Calculated properties

DFT-LDA gives cubic K2CsSb an average volume per atom of 36.1 A^3/atom. HSE06 hybrid DFT gives InMgCa [P4/nmm] (at 2 GPa) an average volume per atom of 26.9 A^3/atom. vdW-DF3-opt1 gives Ti2SnTe6 [P-31m] an average volume per atom of 28.4 A^3/atom. HSE06 hybrid DFT predicts that HfZr3Sb2 [P1] has an average volume per atom of 22.3 A^3/atom. r2SCAN meta-GGA predicts that MgK2H3F [Immm] has an average volume per atom of 15.5 A^3/atom. SevenNet-0 (machine-learned potential) predicts that Sc2B2O4SeS [Cm] has an average volume per atom of 17.0 A^3/atom. HISS predicts that Ir2SbAsTe2 [Pm] has an average volume per atom of 21.4 A^3/atom. SCAN+rVV10 gives MgSe2 [C2/m] an average volume per atom of 24.2 A^3/atom. HSE06 hybrid DFT predicts that Ta2BaK2O7 [I4/mmm] has an average volume per atom of 14.7 A^3/atom. r2SCAN meta-GGA predicts that SnRh3 [Fmmm] has an average volume per atom of 15.1 A^3/atom. BEEF-vdW gives SnHgAg2S2Se2 [Fmm2] (under biaxial strain of +1.2% in the (001) plane) an average volume per atom of 28.3 A^3/atom. DFT (PBEsol) gives HfSi2C3 [Pmm2] an average volume per atom of 12.0 A^3/atom. PET-OMat-S (machine-learned potential) predicts that GaRu2Ge [Fm-3m] has an average volume per atom of 13.9 A^3/atom. WC gives zinc blende SiGe (under biaxial strain of +1.2% in the (111) plane) an average volume per atom of 21.8 A^3/atom. DFT (PBEsol) gives SrBaFr2F6 [Fm-3m] (under biaxial strain of -1% in the (111) plane) an average volume per atom of 23.2 A^3/atom. DFT (PBEsol) predicts that PdRb2C2 [P-3m1] has an average volume per atom of 25.7 A^3/atom. Experimentally, it has a volume of 26.30 Å³/atom (diffraction). r2SCAN meta-GGA gives YTeF [P4/nmm] an average volume per atom of 25.0 A^3/atom. HSE06 hybrid DFT gives GaAl4PSb4 [R3m] an average volume per atom of 27.4 A^3/atom. r²SCAN+D3(BJ) gives PtTa [P4/nmm] (under biaxial strain of -1.5% in the (100) plane) an average volume per atom of 16.3 A^3/atom. DFT-LDA gives Ga3MgSr [I-4m2] an average volume per atom of 20.9 A^3/atom. HSE06 hybrid DFT gives Sn6Si3Ge [R3m] (under uniaxial strain of -1% in the [11-20] direction) an average volume per atom of 28.7 A^3/atom. DFT-LDA predicts that beta-MoB [Cmcm] has an average volume per atom of 10.0 A^3/atom. As measured, MoB (I41/amd) has a volume of 10.23 Å³/atom (diffraction). OFR2 gives AlY3N [Pm-3m] an average volume per atom of 21.3 A^3/atom. AM05 predicts that Rh2VTa [P4/mmm] has an average volume per atom of 14.3 A^3/atom. PET-OMat-S (machine-learned potential) predicts that Ru4MoTi3 [P4/mmm] has an average volume per atom of 14.7 A^3/atom. PET-OMAD-S (machine-learned potential) gives AlGaP2 [I-42d] an average volume per atom of 20.3 A^3/atom. r2SCAN meta-GGA predicts that AlRu2Sc3 [P4/mmm] has an average volume per atom of 17.4 A^3/atom. SevenNet-0 (machine-learned potential) predicts that B3 AlP (under biaxial strain of -1% in the (110) plane) has an average volume per atom of 20.6 A^3/atom. DFT (PBEsol) gives AgCuSn [Pmc21] an average volume per atom of 18.0 A^3/atom. HSE06 hybrid DFT gives BiIn2PO8 [Immm] an average volume per atom of 11.5 A^3/atom. AM05 predicts that Mo3V3Ge2 [R32] has an average volume per atom of 13.9 A^3/atom. AM05 predicts that CuAgBa2 [R3m] has an average volume per atom of 35.6 A^3/atom.